{"compound": "tetragonal ordered Hf0.5Zr0.5O2", "space_group": "I41/a, tetragonal", "system": "+1% biaxial strain in (001), no Poisson relaxation", "method": "GGA-PBEsol", "theoretical lowest direct band-gap energy E_dir [eV]": 4.152}
{"compound": "monoclinic PdGeS2Te", "space_group": "C2/m, monoclinic", "method": "vdW-DF-C09", "remark": "doubtful: it includes the strain energy of another functional's geometry", "ΔEf [eV atom⁻¹]": -0.36}
{"compound": "Rb2Pb3Te5", "space_group": "C2/m", "system": "on the lattice of Rb2Ge3Te5", "method": "HSE06", "theoretical lowest direct band-gap energy E_dir [eV]": 0.444}
{"compound": "WCo7", "space_group": "Fm-3m", "system": "+1% biaxial strain in the (001) plane", "method": "PET-OMat-S (machine-learned potential)", "E_strain [meV/atom]": 1.751, "⟨σ∥⟩ (tension positive) [GPa]": 2.399}
{"compound": "orthorhombic PdSiTe", "space_group": "Pca21, orthorhombic", "method": "HSE06", "remark": "doubtful: the average over energy may be far from the value at the Fermi level itself, and can even change the other way", "electronic DOS in a window of about ±0.4 eV centered on the Fermi energy [states/eV per atom]": 0.127}
{"compound": "Al2O3", "space_group": "P63/mmc", "lab value": "Al2O3 (phase not stated): band gap = 8.7 eV", "method": "HSE06", "theoretical band-gap energy [eV]": 6.25}
{"compound": "tetragonal Ga2NbHf2", "space_group": "P4/mbm, tetragonal", "method": "HSEsol", "electronic DOS in a window of about ±0.2 eV centered on the Fermi energy [states/eV per atom]": 0.638}
{"compound": "hexagonal Fe3Se4", "space_group": "P63/m, hexagonal", "method": "PET-OMat-S (machine-learned potential)", "elastic constant C44 [GPa]": 31.67, "Voigt-Reuss-Hill Poisson ratio ν_VRH": 0.191, "longitudinal wave velocity of the polycrystalline aggregate [km/s]": 3.486, "polycrystalline shear wave velocity [km/s]": 2.154, "θD from elastic constants [K]": 267.4}
{"compound": "rhombohedral Mn3CrW2", "space_group": "R-3m, rhombohedral", "method": "GGA-PBEsol", "mass per unit volume [g/cc]": 13.27, "mean nearest-neighbour distance [angstrom]": 2.464, "lattice parameter a [angstrom]": 4.721, "unit-cell parameter c [angstrom]": 11.37, "average of the 16 shortest interatomic distances from the W site [angstrom]": 2.783}
{"compound": "VTe2", "space_group": "P63mc", "lab value": "VTe2 (C2/m): volume = 24.47 Å³/atom (diffraction)", "method": "LDA", "remark": "doubtful", "cell volume per atom [Å^3/atom]": 23.3}
{"compound": "ZrNi2Si2", "space_group": "I4/mmm", "system": "-1% biaxial strain in the (100) plane", "method": "MACE-MPA-0 (machine-learned potential)", "E_strain [meV/atom]": 2.532, "⟨σ∥⟩ (tension positive) [GPa]": -3.020}
{"compound": "InGaAl4Sb2As4", "space_group": "C2/m", "method": "HSE06", "remark": "doubtful: it includes the strain energy of another functional's geometry", "ΔEf [eV atom⁻¹]": -0.11}
{"compound": "rhombohedral Hf2Zr2C3N", "space_group": "R-3m, rhombohedral", "system": "constrained to the Zr2Ti2C3N lattice", "method": "SCAN+rVV10", "electronic DOS in a window of about ±0.2 eV centered on the Fermi energy [states/eV per atom]": 0.138}
{"compound": "tetragonal Al2Pt4MnCr", "space_group": "P4/mmm, tetragonal", "method": "GGA-PBEsol", "remark": "not the ground state", "magnetic moment [μ_B/atom]": 0.93}
{"compound": "monoclinic SrP", "space_group": "C2/m, monoclinic", "method": "r²SCAN", "remark": "doubtful: the average over energy may be far from the value at the Fermi level itself, and can even change the other way", "electronic DOS in a window of about ±0.2 eV centered on the Fermi energy [states/eV per atom]": 0.499}
{"compound": "monoclinic Al2HgCu2S5", "space_group": "Cm, monoclinic", "method": "r²SCAN", "hole effective mass mh* harmonically averaged over directions [m0]": 0.663}
{"compound": "Ta2W3Ge", "space_group": "Cmmm", "method": "r²SCAN", "ΔEf [eV atom⁻¹]": 0.06}
{"compound": "Ba4Zr3O10", "space_group": "I4/mmm", "system": "at 12 GPa", "method": "r²SCANh", "theoretical band-gap energy [eV]": 4.70}
{"compound": "orthorhombic FeCeGe2", "space_group": "Cmcm, orthorhombic", "method": "HSE06", "cell volume per atom [Å^3/atom]": 17.6}
{"compound": "triclinic Al2Si4Se11", "space_group": "P-1, triclinic", "method": "SevenNet-l3i5+D3(BJ) (machine-learned potential)", "K0 [GPa]": 19}
{"compound": "Hf4Ag3PdCu4", "space_group": "Amm2", "method": "GGA-PBEsol", "electronic DOS in a window of about ±0.4 eV centered on the Fermi energy [states/eV per atom]": 0.442, "relative energy vs. I4mm ordering [meV/atom]": -1.087}
{"compound": "tetragonal Cr8Mo", "space_group": "I4/mmm, tetragonal", "method": "r²SCAN", "cell volume per atom [Å^3/atom]": 11.8}
{"compound": "rhombohedral Ni4Ta", "space_group": "R-3m, rhombohedral", "method": "r²SCAN", "ΔEf [eV atom⁻¹]": 0.19}
{"compound": "AlCuSSe", "space_group": "C2/m", "method": "RPA@r²SCAN", "ΔEf [eV atom⁻¹]": -0.84}